{"compound": "Y8Si5C", "space_group": "I-4", "system": "(001) in-plane biaxial strain of -1.2%", "method": "HSEsol", "density of states within about 0.4 eV of the Fermi energy [states/eV per atom]": 0.265, "strain energy E_s [meV/atom]": 4.211, "average of the two in-plane principal stresses (tension taken as positive) [GPa]": -2.556}
{"compound": "BeCdZn2S4", "space_group": "R3m", "system": "-3% biaxial strain in the (0001) plane", "method": "r²SCAN", "volume per atom [A^3/atom]": 18.8}
{"compound": "Li2BaI4", "space_group": "C2/m", "method": "GGA-PBEsol", "remark": "doubtful: two programs disagree under PBEsol", "volume per atom [A^3/atom]": 39.7}
{"compound": "Hf2TaNb3N6", "space_group": "R32", "method": "SevenNet-l3i5 (machine-learned potential)", "volume per atom [A^3/atom]": 11.2}
{"compound": "ordered GaP0.8Sb0.2", "space_group": "I-4m2", "system": "in the Ga5As4Sb lattice", "method": "GGA-PBEsol", "min. optical phonon freq. at Γ (imag. as negative) [cm^-1]": 55.35}
{"compound": "RbKMg2Sb2", "space_group": "P4mm", "method": "PBEsol+D3(BJ)", "CBM effective mass [m0]": 0.28}
{"compound": "ferroelectric LiNbO3", "space_group": "R3c", "method": "HSE", "computed direct band gap [eV]": 5.113, "measured": "smallest direct gap = 4.12 eV (optical absorption)"}
{"compound": "CdLu2SiO6", "space_group": "R-3", "method": "SevenNet-l3i5 (machine-learned potential)", "volume per atom [A^3/atom]": 11.9}
{"compound": "aluminium tantalate", "space_group": "I41md", "method": "r²SCAN+D3(BJ)", "E_form [eV atom⁻¹]": -3.19}
{"compound": "LuTiNO2", "space_group": "I212121", "system": "in the LaTiNO2 lattice", "method": "GGA-PBEsol", "remark": "without LO-TO splitting", "ω_max(Γ) [cm^-1]": 776}
{"compound": "AgGa2BiTe2", "space_group": "I-4m2", "method": "SevenNet-0 (machine-learned potential)", "E_form [eV atom⁻¹]": -0.19}
{"compound": "BaSrPdGa", "space_group": "R3m", "system": "under an applied pressure of 2 GPa", "method": "r²SCAN+rVV10", "density of states within about 0.2 eV of the Fermi energy [states/eV per atom]": 1.028, "average Fermi velocity [10⁵ m/s]": 3.113}
{"compound": "Ba2CaSrTaNbO9", "space_group": "P3m1", "method": "r²SCAN", "remark": "doubtful", "hole effective mass (harmonic mean over directions) [m0]": 2.013}
{"compound": "CaZn3Au4", "space_group": "P4/mmm", "method": "GGA-PBEsol", "volume per atom [A^3/atom]": 17.1}
{"compound": "LaScF6", "space_group": "Fm-3m", "system": "in the LaGaF6 lattice", "method": "DD-r²SCANH", "computed E_g [eV]": 12.71}
{"compound": "LISe", "space_group": "P-4m2", "method": "r²SCAN+D3(BJ)", "E_form [eV atom⁻¹]": -1.04}